When RuNbSi (space group P-6m2) is calculated with rMS-RPBEl, the D(E) averaged from about 0.2 eV below to about 0.2 eV above EF is 0.500 states/eV per atom and the Fermi velocity averaged over the Fermi surface is 5.583 10⁵ m/s. When Ga2Te5 (space group Cmc21) is calculated with BEEF-vdW, the directional harmonic mean hole mass ⟨1/mh*⟩⁻¹ is 0.915 m₀. We ran PBEsol on In2Sc3N5 (space group Immm) and found that its B0 is 200 GPa. We ran SCAN on AgKO2 (space group C2/m) and found that its computed energy gap is 1.18 eV. When Ag2CaGe2 (space group I4/mmm) (under uniaxial strain of +2% in the [110] direction, other dimensions fixed) is calculated with PBEsol, the computed energy gap is 0.00 eV. We ran rVV10 on CdI2-type VTe2 (biaxially strained by -1.5% in the (0001) plane) (remark: without LO-TO splitting) and found that its highest phonon wavenumber at q = 0 (without LO–TO splitting) is 256 cm-1. We ran rSCAN on BiMgAg (space group F-43m) (at 3 gigapascals) and found that its D(E) averaged from about 0.2 eV below to about 0.2 eV above EF is 0.170 states/eV per atom and its Fermi velocity averaged over the Fermi surface is 8.669 10⁵ m/s. We ran LDA on Hf2Lu2O5Se2 (space group I4/mmm) and found that its heat of formation is -3.29 eV/atom. When PbZnCuAgTe4 (space group I-4) is calculated with PET-MAD-S 1.6 (machine-learned potential), the B0 is 43 GPa. We ran LC-ωPBE on SnCuScS3 (space group Cmc21) and found that its average volume per atom is 20.0 Å^3/atom. When PbSn2Si (space group P-6m2) is calculated with HSE06, the softest optical mode frequency at q = 0 (negative if unstable) is 22.35 cm-1. We ran SCAN on Ru2O3 (space group C2/c) (remark: doubtful: it includes the strain energy of another functional's geometry) and found that its heat of formation is -0.95 eV/atom. When ZnSrO2 (space group P3121) is calculated with HISS, the computed energy gap is 4.72 eV. Measurements on ZnSrO2 (Pnma) find a band gap of 3.95 eV (nanostructure, optical absorption edge). We ran DSH on HgSr2O3 (space group R-3m) (lattice fixed to that of Ba2HgO3) and found that its computed min. direct gap is 4.521 eV. When NiV (space group P4/mmm) is calculated with HISS+SOC, the average volume per atom is 11.4 Å^3/atom. When La5TiAl2C2 (space group I4/mmm) is calculated with PET-MAD-S 1.6 (machine-learned potential), the B0 is 65 GPa. We ran rigid-ion Morse (force field) on Mg2Zn2SnGeO8 (space group C2/m) and found that its B0 is 160 GPa. When HfTiSi2O8 (space group C222) (-0.75% uniaxial strain along [010]) is calculated with r²SCAN+D3(BJ)-ATM, the average volume per atom is 10.5 Å^3/atom. We ran r2SCAN on Au2Ge2BiSb (space group Pm) (under uniaxial strain of +1% in the [001] direction, other dimensions fixed) and found that its mean nearest-neighbor separation is 2.700 Å, its smallest first-neighbour distance of germanium is 2.612 Å and its distance from Ge to its farthest first-shell neighbor is 2.662 Å. We ran HSE06 on Al3As2Sb (space group I-4m2) (biaxially strained by -3% in the (001) plane) and found that its computed energy gap is 1.50 eV. We ran LDA on CdTi2Cl4 (space group C2/m) (at 2 gigapascals) (remark: without LO-TO splitting) and found that its highest phonon wavenumber at q = 0 (without LO–TO splitting) is 419 cm-1. We ran vdW-DF-C09 on InCo2Ge2 (space group P-3m1) and found that its average volume per atom is 15.3 Å^3/atom. When AlCd2AgSe4 (space group I-42m) is calculated with N12, the softest optical mode frequency at q = 0 (negative if unstable) is 36.64 cm-1. We ran LDA on sinoite (Si2N2O) (+4.5% biaxial (001) strain at constant perpendicular cell length) and found that its computed min. direct gap is 4.222 eV.